[PBEsol+SOC] CuGaPd2 in P4/mmm, (001) in-plane biaxial strain of -1.6% (remark: doubtful): mean magnitude of the group velocity on the Fermi surface = 5.699 10⁵ m/s
[DFT-r2SCAN] EuNiSn3 in I4mm: net spin moment = 1.38 μB/atom
[HSE06+D3] Bi2CdS4 in R-3m: lattice constant a = 3.977 Å, c lattice constant = 37.55 Å, ρ_calc = 6.380 g/cc, avg. NN distance rNN = 2.712 Å
[PBEsol+D3(BJ)] ZnB2C8N8 in P-3m1 (remark: doubtful: it includes the strain energy of another functional's geometry): enthalpy of formation = 0.30 eV atom⁻¹
[DFT (LDA)] CuVZn2 in P4/mmm (remark: not the ground state): net spin moment = 0.00 μB/atom
[DFT-PBEsol] AsGa5N2P2 in Imm2, uniaxially strained by -2% along [010] (remark: doubtful: the gap is so narrow that the bands may be inverted): electron effective mass m* = 0.06 m_e
[DFT-PBEsol] Sr3N2 in C2/m, +1.5% uniaxial strain along [100]: V/N = 20.9 Å³ per atom
[SevenNet-0 (machine-learned potential)] Fe2MnPd5Pt2 in P4mm, (001) in-plane biaxial strain of -2.4%: elastic strain energy = 5.929 meV/atom, mean in-plane stress σ∥ (positive = tensile) = -3.074 GPa
[DFT-r2SCAN] Sb2V3 in R-3m: V/N = 17.8 Å³ per atom
[DFT-r2SCAN] Cu2HfZr2S8 in C2/m: V/N = 20.3 Å³ per atom
[DSH+SOC] Zr3Pt2NiGe3 in P3m1: calculated smallest direct gap = 1.575 eV
[DFT-HSE06] Mn2U in Imma: calculated energy band gap = 0.00 eV; vs expt.: Mn2U (MgCu2 type, Fd-3m): band gap = 0 eV (metallic, no gap)
[DFT-PBEsol] BrCsO3U in P21/m, uniaxially strained by +1% along [010]: static dielectric constant = 10.8
[DFT-r2SCAN] CdHgSTe in P3m1, +1% biaxial strain in the (11-20) plane: elastic strain energy = 1.103 meV/atom, mean in-plane stress σ∥ (positive = tensile) = 0.675 GPa
[DFT-r2SCAN] Rb2CrCl2Br2 in I4/mmm, spins alternating (001) planes (remark: doubtful: it includes the strain energy of another functional's geometry): E − E(FM start) = -29.13 meV per Cr atom
[DFT (LDA)] As2Cu3La in P-3m1: calculated energy band gap = 0.00 eV
[SevenNet-0 (machine-learned potential)] Bi2Hf6Zn in P-62m: elastic stiffness c44 = 30.87 GPa, Poisson's ratio νH in the Hill approximation = 0.404, aggregate compressional wave velocity VP = 3.139 km s⁻¹, polycrystalline transverse sound velocity = 1.262 km s⁻¹, Debye temperature (elastic) = 151.2 K
[PET-OMAD-S (machine-learned potential)] Pb3SnS2Se2 in Pmm2, +0.5% uniaxial strain along [100]: V/N = 26.6 Å³ per atom
[DFT-PBEsol] Pb5S2Se2Te in Immm (remark: doubtful: the gap is so narrow that the bands may be crossed or inverted): calculated energy band gap = 0.08 eV
[DFT-PBEsol] Sc2Fe3Ir in R-3m, spins parallel: V/N = 14.2 Å³ per atom
[DFT-PBEsol] C4Hf2ScTi in P2/m: V/N = 11.7 Å³ per atom
[DFT-HSE06] AlCTi2 MAX phase in P63/mmc, uniaxially strained by +1% along [0001]: calculated energy band gap = 0.00 eV; vs expt.: unstrained AlCTi2 (MAX phase, P63/mmc): band gap = 0 eV (a metal, no gap)
[DFT-r2SCAN] CaMgSe4Zn2 in Imm2: electron effective mass m* = 0.19 m_e
[DFT-PBEsol] CdCl6In2Mg in R3: ρ_calc = 3.809 g/cc, avg. NN distance rNN = 2.631 Å, lattice constant a = 7.137 Å, c lattice constant = 17.17 Å, avg. NN distance at the Mg site (6 neighbors) = 2.490 Å
[N12-SX] C5FeO5 in C2/c, at a pressure of 8 GPa: calculated energy band gap = 4.63 eV
[PET-OMAD-S (machine-learned potential)] Br6K2Pt in P4/mnc: V/N = 29.8 Å³ per atom; vs expt.: Br6K2Pt (Fm-3m): volume = 30.80 Å³/atom (diffraction)
[DFT-PBEsol] Mo6Ru7 in R-3m: density of states within about 0.4 eV of the Fermi energy = 1.062 states/eV per atom
[DFT-r2SCAN] LaNbS4 in I41/a (remark: doubtful): electron effective mass m* = 1.82 m_e
[vdW-DF2] PdW4 in Fmmm (remark: doubtful: it includes the strain energy of another functional's geometry): enthalpy of formation = 0.16 eV atom⁻¹
[SCAN] K2O6PoZr in Fm-3m: V/N = 13.9 Å³ per atom
[DFT-r2SCAN] Hf2Rh in I4/mmm, lattice fixed to that of Ti2Rh: density of states within about 0.2 eV of the Fermi energy = 0.495 states/eV per atom, mean magnitude of the group velocity on the Fermi surface = 4.606 10⁵ m/s
[DFT-PBEsol] Cu3GeMn2 in P63/mmc (remark: not the ground state): reflectivity at 589 nm = 59.85 %, real part of the complex refractive index at 589 nm = 2.622, extinction coefficient k at 589 nm = 3.606, real part of the complex refractive index at 193 nm = 1.441, extinction coefficient k at 193 nm = 1.982